formula & symmetry & case & functional & remark & result & lab value \\
\hline
Cs₂SnCl₂Br₂ & I4/mmm & - & HSE06 hybrid DFT & - & theoretical direct band gap 2.094 eV & - \\
CuAgZnSiSTe3 & P1 & +0.8% biaxial strain in the (001) plane & DFT-LDA & doubtful: the gap is so narrow that the bands may be crossed or inverted & theoretical direct band gap 0.129 eV & - \\
hexagonal ZnS & - & +4.5% shear strain between [0001] and [11-20] & DD-r²SCANH & - & theoretical direct band gap 3.825 eV & unstrained ZnS (2H, P63mc): band gap = 3.91 eV (2 K, gap at Gamma) \\
wolframite-type ScNbO4 & P2/c & +2% uniaxial strain along [001] & HSE06 hybrid DFT & - & theoretical direct band gap 5.128 eV; strain energy Es 3.223 meV atom⁻¹; uniaxial stress (tension positive) 4.517 GPa & unstrained ScNbO4 (monoclinic wolframite-type, P2/c): band gap = 4.8 eV (powder, UV-vis diffuse reflectance) \\
MgCu2SiS4 & I-42m & +1.5% biaxial strain in the (001) plane & DFT (PBEsol) & - & theoretical direct band gap 1.580 eV & unstrained MgCu2SiS4 (Pmn21): band gap = 3.2 eV (powder, UV/Vis/NIR diffuse reflectance) \\
TiAs2S6 & R3 & -1.5% biaxial strain in the (0001) plane & r²SCANh+SOC & - & theoretical direct band gap 2.146 eV & - \\
RaBaSe₂ & R-3m & - & HSE06 hybrid DFT & - & theoretical direct band gap 3.095 eV & - \\
K2NiF4-type Rb2MgF4 & I4/mmm & - & HSEsol & - & theoretical direct band gap 8.633 eV & - \\
MgLaCuP₂ & P3m1 & -0.8% biaxial strain in the (11-20) plane & r²SCAN+SOC & - & theoretical direct band gap 1.401 eV & - \\
RbSc2Cl7 & Cmmm & +1.5% biaxial strain in the (001) plane & evGW@r²SCAN & - & theoretical direct band gap 6.619 eV & - \\
Na4GaI5 & I4/m & - & SCAN & - & theoretical direct band gap 3.015 eV & - \\
Zn₂HfO₄ & Cmmm & - & HSE06 hybrid DFT & - & theoretical direct band gap 4.050 eV & - \\